Simulation summary

[TASK] silver mercury tin telluride (Ag2HgSnTe4) in Pmm2, No. 25: density of states within about 0.4 eV of the Fermi level = 0.139 states/eV per atom
[LDA] HgTe in P3221, -2.4% uniaxial strain along [0001]: computed smallest direct gap = 0.717 eV [observed: unstrained HgTe (zincblende, F-43m): band gap 0.0 eV (298 K, zero-gap, direct)]
[r²SCAN+D3(BJ)] C4H3N3 in Pc: computed smallest direct gap = 4.680 eV
[HSE06] ordered Mg0.5Zn0.5GaAlO4 in Imm2, No. 44, under biaxial strain of -1% in the (001) plane: longest distance from Mg to its first shell of neighbours = 1.961 Å, strain normal to the (001) plane = 1.128 %
[PET-OMat-S+D3(BJ) (machine-learned potential)] Cd3Mg3SSe5 in P3m1, No. 156: elastic constant C44 = 13.36 GPa, Poisson's ratio (Hill average) = 0.366, longitudinal speed of sound in a polycrystal = 4.008 km/s, transverse speed of sound in a polycrystal = 1.841 km/s, elastic Debye temperature = 206.7 K
[DD-r²SCANH] C2H6Hg in P21/c, +3.38% shear strain between [001] and [010]: computed band gap = 6.8 eV
[HSE06+D3] alpha-CF4 in C2/c, at 8 GPa: lattice constant a = 7.749 Å, lattice constant b = 3.785 Å, lattice constant c = 7.368 Å, density = 3.071 g/cm³, mean distance to the nearest neighbour = 1.319 Å, shortest distance from C to its first shell of neighbours = 1.319 Å [observed: CF4 (C2/c): a = 8.435, b = 4.32, c = 8.48 Å (diffraction, on the paper's own axes)]
[PBEsol] LuLiSSe in C2/m (remark: doubtful): hole mass (harmonic mean over directions) = 0.445 m_e
[PBEsol] lithium indium nickel fluoride (Li2InNiF8) in Cmmm, No. 65 (remark: doubtful): electron effective mass = 3.02 m_e
[LDA] Co-Ni-Cu compound CoNi3Cu4 in P-4m2, No. 115: lowest optical phonon at the zone centre (negative if imaginary) = 144.5 cm⁻¹
[SOGGA] Mn-Ga-Al compound MnGa2Al6 in P-62c, No. 190: volume = 15 Å³/atom
[MS0] C4H10F4GeS2 in P21/c, at 3 GPa: computed band gap = 5.2 eV
[AM05+U] CsNiF3 in Pm-3m: hole mass (harmonic mean over directions) = 1.518 m_e, largest spin moment on one atom = 1.840 μB [observed: CsNiF3 (P63/mmc): ordered moment 2.26 μB (for Ni, neutron diffraction)]
[PBEsol] ZrSiS4 in I41/amd, No. 141: computed band gap = 1.5 eV
[PET-OMat-S (machine-learned potential)] Pt-Cu-Ni compound Pt10CuNi in P2/m, No. 10 (remark: without LO-TO splitting): highest zone-center phonon = 196 cm-1
[r²SCAN] lead osmium fluoride (PbOsF6) in R-3m, No. 166: computed band gap = 0.4 eV
[vdW-DF2] cadmium carbonate (CdCO3) in R-3c, No. 167, using the ZnCO3 cell parameters: computed band gap = 3.6 eV
[AM05] Ti-Ir-Cu compound TiIrCu4 in F-43m, No. 216: volume = 12 Å³/atom
[PBEsol+DMFT] Co-Al compound Co2Al3 in P-3m1, No. 164, under biaxial strain of +1% in the (11-20) plane: largest lasting moment of a d shell in the paramagnet = 0.175 μB, largest instantaneous moment of a d shell = 1.339 μB, mass enhancement of the quasiparticles = 1.344
[r²SCAN] Ba-Au-Ag compound BaAuAg in C2/m, No. 12, uniaxial [100] strain of -2.25%: lattice constant a = 11.66 Å, lattice constant b = 4.901 Å, lattice constant c = 8.321 Å, density = 8.588 g/cm³, mean distance to the nearest neighbour = 2.989 Å, shortest distance from Au to its first shell of neighbours = 2.801 Å
[PBEsol] La-Cu-Ga compound LaCuGa in P63/mmc, No. 194: density of states within about 0.2 eV of the Fermi level = 1.180 states/eV per atom
[r²SCAN] FeCo2Al4 in I4/mmm (remark: doubtful): elastic constant C13 = 78.29 GPa, elastic constant C33 = 230.9 GPa, elastic constant C44 = 118.2 GPa, largest spin moment on one atom = 1.452 μB, Poisson's ratio (Hill average) = 0.192, longitudinal speed of sound in a polycrystal = 7.273 km/s
[rev-vdW-DF2] WZrTiSe6 in Cm: formation energy = -0.9 eV/atom
[AM05+U] GdBi2O4Cl in P4/mmm, No. 123, under biaxial strain of -1% in the (001) plane: largest spin moment on one atom = 6.858 μB
[MACE-MPA-0 (machine-learned potential)] Sc2TaN3O in Immm, No. 71 (remark: without LO-TO splitting): highest zone-center phonon = 828 cm-1
[LDA] Sr2CaNSb in Imma (remark: doubtful: the gap is so narrow that the bands may be crossed or inverted): computed band gap = 0.1 eV
[r²SCAN] cobalt nickel silicide (CoNi2Si6) in I4/mmm, No. 139: volume = 13 Å³/atom
[r²SCAN] Ruddlesden–Popper Sr3V2O7, uniaxial [100] strain of +3.6%: volume = 13 Å³/atom
[PBEsol] Mn-Mo-Ir compound MnMoIr6 in P-6m2, No. 187, magnetic ordering: UUD: largest spin moment on one atom = 2.573 μB, energy relative to the parallel start = 71.09 meV per Mn atom, density of states within about 0.4 eV of the Fermi level = 0.859 states/eV per atom, spin polarisation near the Fermi level = 10.84 %
[r²SCAN] SrW2O6 in C2/m: lattice constant a = 5.100 Å, lattice constant b = 8.844 Å, lattice constant c = 5.649 Å, density = 7.205 g/cm³, mean distance to the nearest neighbour = 1.976 Å, β of the conventional cell = 94.27 °
[PBEsol] ordered Mg0.4Zn0.6O in Imm2, No. 44, under biaxial strain of -4.5% in the (001) plane: electron effective mass = 0.24 m_e
[PBEsol] Mn-Pd compound MnPd10 in C2/m, No. 12: magnetic moment = 0.5 μB/atom